{"formula": "Cu2GeHgS3Te", "sg": "Cm, monoclinic", "case": "(010) face, 11.9 Å film", "xc": "optB88-vdW", "valence band maximum below the vacuum level [eV]": 5.59}
{"formula": "Hf2NZn", "sg": "R-3m, rhombohedral", "xc": "r2SCAN", "formation energy per atom [eV atom⁻¹]": -1.05}
{"formula": "ilmenite NiTiO3", "sg": "R-3", "case": "Pb substituting for Ni, 1 in 8", "xc": "LDA", "remark": "not the ground state", "total magnetization of the cell [μ_B]": 14, "highest spin magnetic moment among all atomic sites [μ_B]": 1.505}
{"formula": "As3Sc4Te", "sg": "Cmmm, orthorhombic", "case": "P_Te center, 1 in 4", "xc": "PBEsol", "substitutional energy [eV]": -0.61}
{"formula": "ordered Sn0.5Ge0.5", "sg": "Cm, monoclinic", "case": "P_Ge center (site 4 of 4), 1 in 16", "xc": "r2SCAN", "cell parameter a [Å]": 16.05, "cell parameter along the b axis [Å]": 4.344, "unit cell dimension c [Å]": 7.459, "mean distance between the dopant and its 4 nearest neighbours [Å]": 2.614, "change in average atomic volume [%]": -0.279}
{"formula": "L10 RhV", "case": "(110) face, 9.5 Å film", "xc": "vdW-DF", "work function [eV]": 4.25}
{"formula": "Zr3Ta4C7", "sg": "C2/m", "case": "Sc substituting for Zr (site 1 of 2), 1 in 9", "xc": "PET-OMAD-S (machine-learned potential)", "substitutional energy [eV]": 0.23}
{"formula": "CaMgP2Se6", "case": "sheet", "xc": "PBEsol", "valence band maximum below the vacuum level [eV]": 6.18}
{"formula": "ordered Sn0.25Ge0.75", "sg": "P-1, triclinic", "case": "In_Sn center (next to 2 Ge and 2 Sn), 1 in 8", "xc": "BEEF-vdW", "density of states N(E) averaged over approximately E_F ± 0.4 eV [states/eV per atom]": 0.118}
{"formula": "alpha-cristobalite GeO2", "sg": "P41212", "case": "Ni substituting for Ge, 1 in 8", "xc": "r2SCAN+rVV10", "total magnetization of the cell [μ_B]": 4, "highest spin magnetic moment among all atomic sites [μ_B]": 2.092}
{"formula": "PtPd3Te8", "sg": "C2/m", "xc": "HSE06", "density of states N(E) averaged over approximately E_F ± 0.4 eV [states/eV per atom]": 0.355}
{"formula": "ordered MgS0.5Te0.5", "sg": "P3m1, trigonal", "xc": "DD-r2SCANH", "calculated bandgap energy [eV]": 3.12}
{"formula": "Se4TaW", "sg": "Pmma, orthorhombic", "xc": "optB86b-vdW", "remark": "doubtful: it includes the strain energy of another functional's geometry", "formation energy per atom [eV atom⁻¹]": -0.67}
{"formula": "ordered Hf0.5Ti0.5NiSi", "sg": "R3m, rhombohedral", "case": "neutral V_Si center (4-fold site), 24-atom cell, from the pure elements", "xc": "TPSS", "remark": "doubtful: it includes the strain energy of another functional's geometry", "ΔE_f [eV]": 4.58}
{"formula": "ordered In0.5Ga0.5P0.75As0.25", "sg": "Cm, monoclinic", "case": "(010) face, 4.0 Å film", "xc": "HISS", "electron affinity (EA) [eV]": 3.49}
{"formula": "AgHf2Zn2", "sg": "P4/mbm, tetragonal", "case": "(100) face, 10.0 Å film", "xc": "PET-OMat-S (machine-learned potential)", "surface energy σ [J m⁻²]": 1.69}
{"formula": "Ta3Al2", "sg": "P4/mbm", "case": "(101) surface, 10.8 Å film", "xc": "PET-OMAD-S (machine-learned potential)", "surface energy σ [J m⁻²]": 2.61}
{"formula": "TiZn3", "sg": "P63/mmc, hexagonal", "case": "(0001) face, 8.5 Å film", "xc": "vdW-DF-C09", "density of states N(E) averaged over approximately E_F ± 0.2 eV [states/eV per atom]": 0.861}
{"formula": "ordered Ta0.2Nb0.8Mo", "sg": "P4/mmm, tetragonal", "case": "(110) face, 4.5 Å film", "xc": "HSE06", "work function [eV]": 4.44}
{"formula": "Pt3Rh", "sg": "I4/mmm, tetragonal", "case": "(100) face, 5.8 Å film", "xc": "r2SCAN+SOC", "work function [eV]": 5.50}
{"formula": "Ca2PtSrY", "sg": "P4/mmm, tetragonal", "case": "neutral Y_i center, 30-atom cell", "xc": "r2SCAN+D3(BJ)-ATM", "remark": "doubtful: the cell, or its vacuum, may be too small for this result", "density of states N(E) averaged over approximately E_F ± 0.4 eV [states/eV per atom]": 0.972}
{"formula": "TaNbPd", "sg": "P4/nmm", "case": "(100) surface, 8.2 Å film", "xc": "PBEsol", "surface energy σ [J m⁻²]": 2.74}
{"formula": "wurtzite InP", "sg": "P63mc, hexagonal", "lab value": "InP (P63mc): a = 4.142, c = 6.801 Å (nanostructure, X-ray diffraction)", "xc": "r2SCAN", "cell parameter a [Å]": 4.169, "unit cell dimension c [Å]": 6.846}
{"formula": "Cs2NiCl5", "sg": "I4mm", "case": "(100) surface, 7.2 Å film", "xc": "HSE06", "highest spin magnetic moment among all atomic sites [μ_B]": 0.983}
{"formula": "ordered Mg0.2Zn0.8S0.6Te0.4", "sg": "R3m, rhombohedral", "case": "(11-20) face, 8.0 Å film", "xc": "HSE06", "valence band maximum below the vacuum level [eV]": 6.15}
{"formula": "PtS2Se2Ta", "sg": "P3m1, trigonal", "xc": "HSE06", "density of states N(E) averaged over approximately E_F ± 0.4 eV [states/eV per atom]": 0.238}
{"formula": "NiO6V2", "sg": "Amm2, orthorhombic", "xc": "r2SCANh", "calculated largest energy gap near the Fermi level [eV]": 2.550, "calculated energy gap between occupied and unoccupied states [eV]": 2.550, "highest spin magnetic moment among all atomic sites [μ_B]": 1.707}
{"formula": "Li2MnSe4Sn", "sg": "I-4, tetragonal", "case": "Ag_Mn center, 1 in 4", "xc": "BEEF-vdW", "remark": "doubtful: the moment doesn't fit the electron count, so bands are partly filled on this k-mesh", "total magnetization of the cell [μ_B]": 4.574, "highest spin magnetic moment among all atomic sites [μ_B]": 4.229}
{"formula": "MgPd6Zn5", "sg": "Cmmm", "case": "neutral Zn vacancy (site 3 of 3), 36-atom cell", "xc": "PBEsol", "density of states N(E) averaged over approximately E_F ± 0.4 eV [states/eV per atom]": 0.232}
{"formula": "AgCo2Ni", "sg": "I4/mmm, tetragonal", "case": "(100) face, 3.6 Å film", "xc": "r2SCAN", "density of states N(E) averaged over approximately E_F ± 0.2 eV [states/eV per atom]": 0.637, "spin polarisation near the Fermi level [%]": -42.52, "highest spin magnetic moment among all atomic sites [μ_B]": 2.122}
{"formula": "Ba2Cu2Se5Th", "sg": "C2/m, monoclinic", "case": "(010) face, 4.2 Å film", "xc": "r2SCAN+D3(BJ)-ATM", "valence band maximum below the vacuum level [eV]": 4.54}
{"formula": "AlC3Nb4", "sg": "P63/mmc, hexagonal", "case": "Mo_Nb center (3-fold site), 12.5% Mo", "xc": "PBEsol", "density of states N(E) averaged over approximately E_F ± 0.4 eV [states/eV per atom]": 0.356}